formula  symmetry  system  experimental value  functional  result
CsSr2AsCl2  P-6m2  +0.75% shear strain between [0001] and [1-100]  -  PBEsol  lowest optical phonon at the zone centre (negative if imaginary) 33.87 cm⁻¹
RuNiSi<sub>2</sub>  Pmn2<sub>1</sub>  -  -  PBE  lowest optical phonon at the zone centre (negative if imaginary) 119.0 cm⁻¹
SnCdZn<sub>2</sub>O<sub>4</sub>  Pm  -  -  MACE-MPA-0 (machine-learned potential)  lowest optical phonon at the zone centre (negative if imaginary) 57.53 cm⁻¹
ReMoO<sub>6</sub>  P4mm  -  -  PBEsol  lowest optical phonon at the zone centre (negative if imaginary) 53.49 cm⁻¹
Ca<sub>3</sub>In  Fm-3m  -0.75% (111) biaxial strain  -  CHGNet 0.3.0 (machine-learned potential)  lowest optical phonon at the zone centre (negative if imaginary) 76.79 cm⁻¹
VWSe<sub>4</sub>  Cmmm  -  -  MACE-MPA-0 (machine-learned potential)  lowest optical phonon at the zone centre (negative if imaginary) 22.42 cm⁻¹
cubic perovskite yttrium orthoaluminate  -  -  YAlO3 (Pnma): size of the birefringence 0.017 (single crystal, at 589 nm); YAlO3 (orthorhombic distorted perovskite (Pbnm), Pnma): electronic permittivity 3.625 (single crystal, along b, 300 K, spectroscopic ellipsometry); YAlO3 (perovskite): refractive index 1.94 (emission peak 347 nm)  PBEsol  lowest optical phonon at the zone centre (negative if imaginary) -80.11 cm⁻¹; mean electronic relative permittivity 4.683; long-wavelength refractive index (mean over directions) 2.164; birefringence (extraordinary less ordinary index) 0.000
4H-ZnS  P63mc  +1.6% biaxial strain in the (0001) plane, other dimensions held  unstrained ZnS (phase not stated): electronic permittivity 5.2 (optical dielectric constant); unstrained ZnS (β, F-43m): refractive index 2.4  PBEsol  lowest optical phonon at the zone centre (negative if imaginary) 53.32 cm⁻¹; mean electronic relative permittivity 6.045; long-wavelength refractive index (mean over directions) 2.459
AlInGaN<sub>3</sub>  I4mm  -  -  SevenNet-l3i5 (machine-learned potential)  lowest optical phonon at the zone centre (negative if imaginary) 88.89 cm⁻¹
NbTa<sub>2</sub>  P-3m1  -  -  PBEsol  lowest optical phonon at the zone centre (negative if imaginary) 96.56 cm⁻¹
BaSrHfSnO<sub>6</sub>  I-4  -  -  PBE  lowest optical phonon at the zone centre (negative if imaginary) -43.67 cm⁻¹; mean electronic relative permittivity 4.390; long-wavelength refractive index (mean over directions) 2.095; birefringence (extraordinary less ordinary index) 0.019
magnesium silicon nitride (MgSiN<sub>2</sub>)  R3m  in the MgGeN<sub>2</sub> lattice  -  PBEsol  lowest optical phonon at the zone centre (negative if imaginary) 210.2 cm⁻¹